Simulation summary

At the r2SCAN level, Cu replacing Mn in tetragonal perovskite MnKF3 (I4/mcm) (1 out of 8) shows a calculated largest energy gap near the Fermi level of 2.470 eV and a calculated HOMO-LUMO energy gap ΔEHL of 0.040 eV.
In experiments on Zr3N4 (cubic (c-Zr3N4), I-43d), the band gap is 1.6 eV. At the HSE06 level, Zr3N4 (R-3m) shows a calculated largest energy gap near the Fermi level of 1.974 eV and a calculated HOMO-LUMO energy gap ΔEHL of 1.974 eV.
According to r2SCAN, F replacing O (site 4 of 8) in Ta2AlLaO8 (Cm) (3.12% F substitution) has a calculated largest energy gap near the Fermi level of 3.842 eV and a calculated HOMO-LUMO energy gap ΔEHL of 0.000 eV.
In experiments on undoped MgB7 (Imma), the band gap is 1.9 eV (single crystal, UV-vis spectroscopy). At the HSE06 level, Ga replacing B (site 5 of 5) in MgB7 (Imma) (1 out of 56) shows a calculated largest energy gap near the Fermi level of 1.881 eV and a calculated HOMO-LUMO energy gap ΔEHL of 1.881 eV.
According to r²SCAN+rVV10, Mo3WSe6Te2 (Imm2) has a calculated largest energy gap near the Fermi level of 0.847 eV and a calculated HOMO-LUMO energy gap ΔEHL of 0.847 eV.
According to PBEsol, Cd replacing Cu in CuLaBaS3 (Pnma) (1 out of 8) has a calculated largest energy gap near the Fermi level of 0.966 eV and a calculated HOMO-LUMO energy gap ΔEHL of 0.000 eV.
According to r2SCAN, S replacing O (next to 2 Al, 1 Mg and 1 Zn) in Al4ZnMgO8 (R3m) (1 out of 16) has a calculated largest energy gap near the Fermi level of 2.897 eV and a calculated HOMO-LUMO energy gap ΔEHL of 2.897 eV.
At the HSE06 level, Ge replacing Al in johachidolite (AlCaB3O7) (1 out of 4) shows a calculated largest energy gap near the Fermi level of 4.054 eV, a calculated HOMO-LUMO energy gap ΔEHL of 1.516 eV, a total spin moment per cell of 1 Bohr magnetons and a maximum atom-resolved spin moment of 0.281 Bohr magnetons.
In the lab, undoped GeO2 (rutile, P42/mnm) shows a band gap of 4.6 eV. At the PBEsol level, vanadium replacing Ge in GeO2 (I4/m) (25% V substitution) shows a calculated largest energy gap near the Fermi level of 1.591 eV and a calculated HOMO-LUMO energy gap ΔEHL of 0.000 eV.
Experimentally, UO3 (P-3m1) has a band gap of 2.26 eV (film, UV-vis spectroscopy). At the DD-r²SCANH level, α-UO3 (P-3m1) shows a calculated largest energy gap near the Fermi level of 2.899 eV and a calculated HOMO-LUMO energy gap ΔEHL of 2.899 eV.
At the HISS level, a neutral In-site vacancy (next to 1 Ga, 1 S and 2 Se) in GaIn3Se2S2 (Cm) (24 atoms per supercell) shows a calculated largest energy gap near the Fermi level of 1.599 eV, a calculated HOMO-LUMO energy gap ΔEHL of 0.310 eV, a total spin moment per cell of 1 Bohr magnetons and a maximum atom-resolved spin moment of 0.447 Bohr magnetons.
According to r²SCAN+D3(BJ)-ATM+SOC, Sb replacing P (site 3 of 4) in In3P2As (Pm) (6.25% Sb substitution) has a calculated largest energy gap near the Fermi level of 0.501 eV and a calculated HOMO-LUMO energy gap ΔEHL of 0.501 eV.
At the rVV10 level, Mo3WS6Te2 (Pm) shows a calculated largest energy gap near the Fermi level of 0.719 eV and a calculated HOMO-LUMO energy gap ΔEHL of 0.719 eV.
At the HSE12 level, S replacing O in a sheet of LaOAt (1 out of 8) shows a calculated largest energy gap near the Fermi level of 4.484 eV and a calculated HOMO-LUMO energy gap ΔEHL of 4.484 eV.
At the PBEsol level, Ga2In3P4Sb (P1) shows a calculated largest energy gap near the Fermi level of 0.321 eV and a calculated HOMO-LUMO energy gap ΔEHL of 0.321 eV.
At the r2SCAN level, InScN2 (Pmmm) shows a calculated largest energy gap near the Fermi level of 1.599 eV and a calculated HOMO-LUMO energy gap ΔEHL of 1.599 eV.
According to MS-B86bl, AlSc3N4 (Pmmn) has a calculated largest energy gap near the Fermi level of 0.636 eV and a calculated HOMO-LUMO energy gap ΔEHL of 0.636 eV.
According to DD-PBE0, PbMg2F6 (P-31m) has a calculated largest energy gap near the Fermi level of 8.873 eV and a calculated HOMO-LUMO energy gap ΔEHL of 8.873 eV.
At the HSE06 level, O substituting for F in BaPbF6 (R-3m) (4.17% O) shows a calculated largest energy gap near the Fermi level of 4.059 eV, a calculated HOMO-LUMO energy gap ΔEHL of 4.059 eV, a total spin moment per cell of 1 Bohr magnetons and a maximum atom-resolved spin moment of 0.916 Bohr magnetons.
According to HSE06, Si replacing Al (next to 3 Sb and 1 Se) in Al5Sb3Se3 (Pmm2) (10% Si substitution) has a calculated largest energy gap near the Fermi level of 1.332 eV and a calculated HOMO-LUMO energy gap ΔEHL of 0.000 eV.
At the DD-RSH-CAM+SOC level, CrSr2N3 (P-1) shows a calculated largest energy gap near the Fermi level of 2.764 eV and a calculated HOMO-LUMO energy gap ΔEHL of 2.764 eV.
According to HISS, an atomically thin sheet of W2S3Te has a calculated largest energy gap near the Fermi level of 2.279 eV and a calculated HOMO-LUMO energy gap ΔEHL of 2.279 eV.
At the HSE06 level, a neutral Au antisite on the As site in AuK2Cs3As2 (R-3m) (32 atoms per supercell) shows a calculated largest energy gap near the Fermi level of 0.710 eV.
According to HSE06, Cu replacing Zn (site 2 of 3) in Zn5Mg2O7 (Immm) (20% Cu substitution) has a calculated largest energy gap near the Fermi level of 0.960 eV and a calculated HOMO-LUMO energy gap ΔEHL of 0.000 eV.